Simulation summary

orthorhombic SrSc2S4 (space group Pnma, no. 62) was studied in DFT (r2SCAN), where its net magnetic moment μ equals 0.00 μB per atom.
monoclinic Pb3TeO6 (space group C2/c, no. 15) was studied in r2SCAN+rVV10, where its density equals 9.23 g/cc and its crystal binding energy relative to isolated atoms equals 4.19 eV/atom.
Within DFT (r2SCAN), hexagonal Ra3Ga5 (space group P63/mmc, no. 194) is found to have a G of 22 GPa and a tensile modulus of 54 GPa.
Within r2SCAN+rVV10, tetragonal lanthanum oxytelluride (space group I4/mmm, no. 139) is found to have a bulk elastic modulus of 75 GPa.
delta-Ni5Ga3 was studied in DFT (r2SCAN), where its bulk elastic modulus equals 188 GPa.
Within the study of a defect (r2SCAN, against HSE06's band edges), Ge on Bi's site in Bi2O2S (space group Pnnm) is found to have a defect formation energy at mid-gap under the most favorable growth conditions of 0.90 eV.
Within r2SCAN for the defects, against the other code's G0W0 band edges, grossite calcium dialuminate is found to have a p-type pinning level above the G0W0 valence band edge of 2.10 eV and an n-type pinning energy below the G0W0 conduction band minimum of -0.01 eV.
Within DFT (r2SCAN), monoclinic Sr2Cd2P3 (space group C2/m, no. 12) is found to have a net magnetic moment μ of 0.00 μB per atom.
Within G0W0 with spin-orbit coupling, cubic ordered Cd0.25Zn0.75S (space group P-43m, no. 215) is found to have a calculated electronic band gap of 3.24 eV. Experiment gives Cd0.25Zn0.75S (alloy, P63mc) a band gap of 3.2 eV (film, optical absorption).
Within DFT (r2SCAN), monoclinic Co3Ni7 (space group C2/m, no. 12) is found to have an elongation of the Wulff polyhedron of 1.016, a degree of flatness of the equilibrium particle shape of 1, a mean surface energy of the equilibrium morphology of 2.28 J/m2, a formation energy at a particle size of 5 nm of 0.199 eV/atom and an equilibrium crystal shape (ECS) sphericity Ψ of 0.92.
The (100) surface of monoclinic NbRh (space group P2/m, no. 10) was studied in DFT (r2SCAN), where its surface formation energy equals 2.39 J/m2.
orthorhombic CaIrSn2 (space group Cmcm, no. 63) was studied in DFT (r2SCAN), where its G equals 44 GPa and its tensile modulus equals 112 GPa.
δ′-Ti2N (space group I41/amd) was studied in DFT (r2SCAN) (remark: −2.32 eV on another face), where its ΔE_F* (r2SCAN) equals -2.729 eV.
The Ag_i defect in monoclinic Mg2ZnTe3 (space group Cc, no. 9) was studied in r2SCAN+rVV10 (remark: may include the filling of a band), where its binding energy E_b of one inserted Ag atom equals -2.23 eV.
Within hybrid DFT (HSE06), TlBSe3 (space group Cc) is found to have a calculated electronic band gap of 1.56 eV.
Within a learned potential, at 300 K with vibrations, on a structure that the potential relaxed and DFT didn't, orthorhombic trinickel boride (space group Pnma, no. 62) is found to have a finite-temperature volume V at room temperature (MLIP, vibrations included) of 9.34 Å³ per atom. In experiments on it, the volume is 9.48 Å³/atom (293 K, diffraction).
cubic Ra2HoAsO6 (space group Fm-3m, no. 225) was studied in DFT (r2SCAN), where its cell volume per atom equals 14.2 Å³ per atom.
Within hybrid DFT (HSE06), monoclinic Sc2Ti2O7 (space group C2/m, no. 12) is found to have a calculated electronic band gap of 5.51 eV.
tetragonal Cr9CoB6 (space group I4/m, no. 87) was studied in DFT (PBEsol), where its net magnetic moment μ equals 0.00 μB per atom.
Within hybrid DFT (HSE06), tialite (aluminum titanate) is found to have a calculated electronic band gap of 4.84 eV.
monoclinic Gd2HfB4 (space group C2/m, no. 12) was studied in DFT (r2SCAN), where its density equals 9.11 g/cc, its E_hull (compound itself excluded from the hull) equals 49 meV per atom, its crystal binding energy relative to isolated atoms equals 6.25 eV/atom and its DOS(E_F) equals 0.28 per eV per atom.
monoclinic CaLaNiFeO6 (space group Pc, no. 7) was studied in DFT (r2SCAN), where its heat of formation equals -2.39 eV/atom.
Th3P4-type La3Te4 was studied in r2SCAN+rVV10, where its bulk elastic modulus equals 57 GPa. In experiments on it, the bulk modulus is 50 GPa (experimental value quoted in Table 1).
Within r2SCAN+rVV10, orthorhombic silicon monoselenide (space group Cmc21, no. 36) is found to have a cell volume per atom of 24.4 Å³ per atom.
Within DFT (r2SCAN), 6H-Ba3Cr2MoO9 is found to have a net magnetic moment μ of 0.00 μB per atom.
Within r2SCAN+U, K2Ni3F8 (space group C2/m) is found to have a bulk elastic modulus of 52 GPa.
orthorhombic DyIr6B4 (space group Pmmm, no. 47) was studied in DFT (r2SCAN) (remark: 4f moments left out), where its net magnetic moment μ equals 0.00 μB per atom.
tetragonal Be2SnSiP4 (space group I-4, no. 82) was studied in DFT (r2SCAN), where its density equals 3.29 g/cc, its E_hull (compound itself excluded from the hull) equals 18 meV per atom and its crystal binding energy relative to isolated atoms equals 3.99 eV/atom.
orthorhombic Ca23CdZr4O32 (space group Cmmm, no. 65) was studied in r2SCAN0, where its net magnetic moment μ equals 0.00 μB per atom.
monoclinic CsSbS2 (space group P21/c, no. 14) was studied in r2SCAN+rVV10, where its density equals 4.12 g/cc, its E_hull (compound itself excluded from the hull) equals -25 meV per atom and its crystal binding energy relative to isolated atoms equals 3.31 eV/atom.
The (100) surface of Zr5Ge2Bi2 (space group Cmce) was studied in DFT (r2SCAN), where its surface formation energy equals 0.66 J/m2.
Within r2SCAN+rVV10, the (02-21) surface of rhombohedral CrSe7F48 (space group R-3, no. 148) (no spin) is found to have a surface formation energy of 0.12 J/m2.